DFT results

formula & symmetry & system & functional & remark & highest zone-center phonon frequency [cm⁻¹] & experimental value \\
\hline
Cs2CaH2F2 & I4/mmm & at 4 GPa & r2SCAN+D3(BJ) & without LO-TO splitting & 1118 & - \\
B2PSb & P-4m2 & +2.25% shear strain between [110] and [001] & PBEsol & without LO-TO splitting & 707 & - \\
TiNi5 & Cmmm & -2% uniaxial strain along [001] & HSE06 & without LO-TO splitting & 280 & - \\
Ga4Al4P3As5 & Cm & - & MACE-MPA-0 (machine-learned potential) & without LO-TO splitting & 402 & - \\
Pb2Be4S3Se3 & P3m1 & on the lattice of Hg2Be4S3Se3 & PET-MAD-S 1.6 (machine-learned potential) & without LO-TO splitting & 638 & - \\
ZrPt3Si2 & P6/mmm & - & HISS & without LO-TO splitting & 435 & - \\
Sr2PtO4 & Cmmm & - & MACE-MPA-0 (machine-learned potential) & without LO-TO splitting & 495 & - \\
SrLi2GeS2Se2 & C2 & +2% biaxial strain in the (001) plane & r2SCAN & without LO-TO splitting & 376 & - \\
YNbSe4 & C2/c & -2% biaxial strain in the (010) plane & PBEsol & without LO-TO splitting & 281 & - \\
GaSF & R3m & at 2 GPa & r2SCAN+D3(BJ) & without LO-TO splitting & 648 & - \\
PdAgNiSn2 & P3m1 & - & SevenNet-0 (machine-learned potential) & without LO-TO splitting & 179 & - \\
ZnCd2HgSe4 & Pmm2 & - & PBEsol & without LO-TO splitting & 206 & - \\
Ni3InSn2 & P6/mmm & - & vdW-DF-cx & without LO-TO splitting & 249 & - \\
ScNbO4 & F-43m & - & HSE06 & without LO-TO splitting & 1005 & - \\
kappa-Co3AlC & Pm-3m & - & MACE-MPA-0 (machine-learned potential) & without LO-TO splitting & 561 & - \\
KPbIrH6 & F-43m & - & SevenNet-0 (machine-learned potential) & without LO-TO splitting & 1979 & - \\
Rb2PdOSe & Imm2 & +3.6% shear strain between [010] and [001] & PBEsol & without LO-TO splitting & 415 & - \\
MgAg2SnTe4 & I-4 & +2.4% uniaxial strain along [100] & WC & without LO-TO splitting & 255 & - \\
NbIr3 & Pm-3m & +1% uniaxial strain along [111] & PET-OMAD-S (machine-learned potential) & without LO-TO splitting & 165 & - \\
PdTe2 & P-3m1 & -2.25% uniaxial strain along [0001] & PBEsol & without LO-TO splitting & 184 & - \\
hexagonal Pd2Ge & P-62m & -2% biaxial strain in the (0001) plane & PET-OMat-S (machine-learned potential) & without LO-TO splitting & 236 & - \\
Cd2Ga2S5 & P-3m1 & - & BEEF-vdW & without LO-TO splitting & 424 & - \\
ScAgZnAl & F-43m & - & r2SCAN & without LO-TO splitting & 243 & - \\
HgMgSe2 & P3m1 & - & r2SCAN & without LO-TO splitting & 297 & - \\
kotulskite (PdTe) & - & - & N12 & without LO-TO splitting & 186 & - \\
LaCO3F & P-62m & +1.2% shear strain between [0001] and [11-20] & r2SCAN & without LO-TO splitting & 1467 & - \\
CdZn2STe2 & I-4m2 & -3% uniaxial strain along [001] & MACE-MPA-0 (machine-learned potential) & without LO-TO splitting & 231 & - \\
wurtzite CdTe & - & - & HSE06 & without LO-TO splitting & 141 & CdTe (F-43m): highest zone-centre phonon 141 cm⁻¹ (Raman scattering) \\
MgCd2BeSe4 & Pm & - & PBEsol & without LO-TO splitting & 469 & - \\
KCa2TaO5 & Immm & - & CAM-B3LYP & without LO-TO splitting & 765 & - \\
Zr3SiC & Pm-3m & - & r2SCAN & without LO-TO splitting & 578 & - \\
V2Al3 & P4/m & - & HSE06 & without LO-TO splitting & 397 & - \\